DFT results

Crystal	Symmetry	System	Theory	Remark	Result	observed
AlSb	Pmmn	-1.6% biaxial strain in the (100) plane	DFT-r2SCAN	without LO-TO splitting	highest Γ-point phonon frequency 241 cm⁻¹	unstrained AlSb (F-43m): highest zone-centre phonon = 319 cm⁻¹ (infrared reststrahlen reflectivity)
D019 Ti3Sn	P63/mmc	at 9 GPa	DFT-PBEsol	-	electronic DOS in a window of about ±0.2 eV centered on the Fermi energy 0.967 states/eV per atom; melting point 2126 K	Ti3Sn (P63/mmc) at ambient pressure: melting point = 1666 °C, or 1939 K
hexagonal N3NbTa2	P-6, no. 174	-1.5% biaxial strain in the (10-10) plane	DFT-PBE	-	strain energy 10.10 meV/atom; average of the two in-plane principal stresses (tension taken as positive) -9.332 GPa	-
CuPt-ordered In2PAs	R3m	+1% uniaxial strain along [0001]	DFT-PBEsol	-	lowest zone-center optical phonon frequency (negative if imaginary) 47.42 cm⁻¹	-
rhombohedral NiRu3Y2	R-3m, no. 166	+1% biaxial strain in the (11-20) plane	DFT-PBEsol	-	electronic DOS in a window of about ±0.2 eV centered on the Fermi energy 0.743 states/eV per atom; strain energy 2.072 meV/atom; average of the two in-plane principal stresses (tension taken as positive) 2.024 GPa	-
K3AgCr2O8	P-3m1	-	DFT-PBE	-	calculated smallest direct gap 2.155 eV	-
monoclinic B6Mg2Ti	C2/m, no. 12	-	MACE-MPA-0 (machine-learned potential)	-	mean atomic volume 9.1 A^3/atom	-
cubic GaMnPt2	Fm-3m, no. 225	-	DFT-PBEsol	-	mean atomic volume 14.4 A^3/atom	-
orthorhombic GeO4Sn	Cmmm, no. 65	-1% biaxial strain in the (001) plane	PBEsol+D3(BJ)	-	calculated VBM–CBM gap 0.59 eV	-
orthorhombic B3CaCrO7	Cmme, no. 67	-	PBE+U	-	unit-cell edge length a 7.999 Å; b-axis lattice constant 11.95 Å; lattice parameter c 4.546 Å	-
tetragonal HfNbO6Sr2	P4/mmm, no. 123	-	DFT-PBEsol	-	electronic DOS in a window of about ±0.2 eV centered on the Fermi energy 0.228 states/eV per atom	-
trigonal C2ClSc3	P-3m1, no. 164	-	TASK	doubtful	mh* (harmonic average over directions) 0.720 m₀	-
RuCo	R-3m	-	DFT-r2SCAN	-	electronic DOS in a window of about ±0.4 eV centered on the Fermi energy 1.088 states/eV per atom; highest spin magnetic moment among all atomic sites 1.958 μB	-
orthorhombic Fe2NiPt	Pmmm, no. 47	-	MACE-MPA-0 (machine-learned potential)	-	formation energy from the elements -0.14 eV per atom	-
HfSe4Zr	-	2D form	HSE06@PBE	-	calculated smallest direct gap 1.461 eV	-
hexagonal AsCl2KMo	P-6m2, no. 187	-	PET-OMat-S (machine-learned potential)	-	mean atomic volume 27.3 A^3/atom	-
TiP-type AsZr	-	-	WC	-	C33 216.9 GPa; C44 119.0 GPa; VRH Poisson's ratio 0.269; speed of sound (longitudinal, polycrystalline) 5.746 km s⁻¹; transverse sound velocity vt of the polycrystalline aggregate 3.231 km s⁻¹; θD from the mean sound velocity 393.8 K	-
monoclinic NiPdSi2	P21/m, no. 11	+1.5% biaxial strain in the (001) plane	DFT-PBEsol	-	unit-cell edge length a 5.440 Å; b-axis lattice constant 3.446 Å; lattice parameter c 5.749 Å; density 6.818 g cm⁻³; nearest-neighbor distance averaged over all atoms 2.335 Å; shortest Pd–neighbor distance in the first coordination shell 2.433 Å	-
monoclinic CsH4LiO5S	Cm, no. 8	+3% biaxial strain in the (001) plane, other dimensions held	DFT-PBE	-	strain energy 3.081 meV/atom; average of the two in-plane principal stresses (tension taken as positive) 1.581 GPa	-
tetragonal RhY2Zn	P4/mmm, no. 123	-	MACE-MPA-0 (machine-learned potential)	-	formation energy from the elements -0.62 eV per atom	-
cubic N2O6Zn	Pa-3, no. 205	+1.5% uniaxial strain along [111]	DFT-PBEsol	-	mean atomic volume 11.7 A^3/atom	-
orthorhombic GaIn2N7Sc4	Imm2, no. 44	-	MACE-MPA-0 (machine-learned potential)	-	lowest zone-center optical phonon frequency (negative if imaginary) -108.9 cm⁻¹	-
L12 Co3Nb	-	-	DFT-PBEsol	-	C44 177.6 GPa; VRH Poisson's ratio 0.269; speed of sound (longitudinal, polycrystalline) 6.818 km s⁻¹; transverse sound velocity vt of the polycrystalline aggregate 3.831 km s⁻¹; θD from the mean sound velocity 562.1 K	-
rhombohedral KLiO6Ta2	R3, no. 146	-	DFT-PBE	doubtful: it includes the strain energy of another functional's geometry	formation energy from the elements -2.72 eV per atom	-
kagome FeGe	-	no spin	DFT-PBE	doubtful	electronic DOS in a window of about ±0.4 eV centered on the Fermi energy 1.564 states/eV per atom	-
Li2AlInTe4	I-4	-	mBJ	-	mh* (harmonic average over directions) 0.583 m₀	-
rock-salt BrNa	-	-	DFT-r2SCAN	-	conduction-band effective mass 0.33 m₀	-
PbSnSSe	Amm2	-3% uniaxial strain along [100], other dimensions held	DFT (LDA)	doubtful: the gap is so narrow that the bands may be inverted	mh* (harmonic average over directions) 0.113 m₀	-
Sn2SiGeO8	Pmmm	+0.5% biaxial strain in the (001) plane	DFT-PBEsol	-	calculated smallest direct gap 0.995 eV	-
monoclinic CoGe	-	-1.2% biaxial strain in the (001) plane	DFT-PBEsol	-	unit-cell edge length a 11.39 Å; b-axis lattice constant 3.668 Å; lattice parameter c 4.903 Å; density 8.654 g cm⁻³; nearest-neighbor distance averaged over all atoms 2.351 Å; shortest Ge–neighbor distance in the first coordination shell 2.332 Å	CoGe (C2/m): a = 11.65, b = 3.807, c = 4.945 Å (on the paper's own axes); unstrained CoGe (Ni3Sn4 type, C2/m): density = 8.24 g/cm³ (pycnometric)
high quartz (O2Si)	-	+1% biaxial strain in the (11-20) plane	DFT (LDA)	-	lattice strain Δd/d0 of the (11-20) planes -1.073 %	-
trigonal As2Ga3P	P3m1, no. 156	-2% uniaxial strain along [1-100]	GFN1-xTB (tight binding)	-	mean atomic volume 23.2 A^3/atom	-